First-principles data

With vdW-DF-cx, we obtain for LuTi2Ga4 (I4/mmm) (+3.6% uniaxial strain along [001], other dimensions held) a density of states within about 0.2 eV of the Fermi level of 0.874 states/eV per atom.

Calculations on w-BN (P63mc) (+1.2% uniaxial strain along [11-20]) with GFN1-xTB (tight binding) yield a volume of 6 Å³/atom. As measured, unstrained BN (F-43m) has a volume of 5.91 Å³/atom (diffraction).